Computed values

Q: What does r²SCAN-L give for molybdenum monocarbide [No. 63] (at 8 GPa)?
A: The density of states within about 0.2 eV of the Fermi level is 0.492 states/eV per atom and the mean Fermi velocity is 5.758 10⁵ m/s.

Q: What does DFT-HSE06 give for Nb2Pt [I4/mcm] (-1.6% biaxial strain in the (001) plane)?
A: The density of states within about 0.2 eV of the Fermi level is 0.676 states/eV per atom, the energy relative to the unstrained cell is 14.04 meV/atom and the mean in-plane stress, positive in tension is -8.119 GPa.

Task: estimate the DFT-r2SCAN result for SnZr2Se3Te3 [No. 8].
Answer: density of states within about 0.2 eV of the Fermi level 0.230 states/eV per atom

Q: What does v2-sregTM give for Zr3S4Te2 [No. 164] (at 1.5 GPa)?
A: The density of states within about 0.2 eV of the Fermi level is 0.244 states/eV per atom.

Task: estimate the TASK result for VZr2S3Se3 [No. 156].
Answer: density of states within about 0.2 eV of the Fermi level 0.295 states/eV per atom, spin polarisation near the Fermi level 91.93 % and largest spin moment on one atom 1.768 μB

Q: What does DFT-HSE06 give for Zr4BN3 [No. 221]?
A: The density of states within about 0.2 eV of the Fermi level is 0.240 states/eV per atom.

Q: What does DFT-r2SCAN give for WP4 [No. 15]?
A: The density of states within about 0.2 eV of the Fermi level is 0.084 states/eV per atom.

Task: estimate the r²SCAN+SOC result for TiAu2Ga [P63/mmc].
Answer: density of states within about 0.2 eV of the Fermi level 0.714 states/eV per atom

Task: estimate the PBEsol+SOC result for BaCo2Ge2 [No. 139].
Answer: density of states within about 0.2 eV of the Fermi level 0.402 states/eV per atom

Q: What does DFT-r2SCAN give for Ba2InGa3 [No. 8]?
A: The density of states within about 0.2 eV of the Fermi level is 0.148 states/eV per atom.

Task: estimate the AM05 result for NiSi2P3 [No. 44] (+1% uniaxial strain along [100]).
Answer: density of states within about 0.2 eV of the Fermi level 0.253 states/eV per atom

Q: What does DFT-r2SCAN give for CdHg2Cu2Te5 [No. 160]?
A: The density of states within about 0.2 eV of the Fermi level is 0.498 states/eV per atom.

Q: What does LAK give for Heusler Co2FeSi (-3.6% uniaxial strain along [001])?
A: The density of states within about 0.2 eV of the Fermi level is 0.144 states/eV per atom, the spin polarisation near the Fermi level is 91.30 % and the largest spin moment on one atom is 3.116 μB.
Experiment gives unstrained Co2FeSi (L2_1 full Heusler, Fm-3m) an ordered moment of 2.6 μB (for Fe, 300 K, XMCD at L2).

Task: estimate the TPSS result for HfZrMo2 [No. 123] (on the lattice of HfTaMo2).
Answer: density of states within about 0.2 eV of the Fermi level 1.533 states/eV per atom and mean Fermi velocity 4.211 10⁵ m/s

Q: What does LAK give for Ba2ZnAl [No. 123]?
A: The density of states within about 0.2 eV of the Fermi level is 0.744 states/eV per atom and the mean Fermi velocity is 3.647 10⁵ m/s.

Task: estimate the r²SCAN-L result for TaRh2 [No. 65] (+1.6% biaxial strain in the (001) plane).
Answer: density of states within about 0.2 eV of the Fermi level 0.482 states/eV per atom, energy relative to the unstrained cell 7.728 meV/atom and mean in-plane stress, positive in tension 5.322 GPa